crystal, space group, case, method, remark, result, lab value
SnZrSrBaO6, "Pmmm, orthorhombic", -, PBEsol, -, volume 14.0 Å^3/atom, -
LaYGeI2, R3m, "sheet, 3 layers", LDA, doubtful, WF 5.05 eV, -
B20 rhodium germanide, "P213, cubic", -, MACE-MPA-0 (machine-learned potential), -, formation energy -0.53 eV/atom, RhGe (Pnma): formation enthalpy -113.8 kJ/mol (direct synthesis calorimetry)
SnSi2Ge3, "P3m1, trigonal", "(11-20) face, film thickness: 8.1 Å, termination: H", PBE, -, CBM depth below vacuum 3.36 eV, -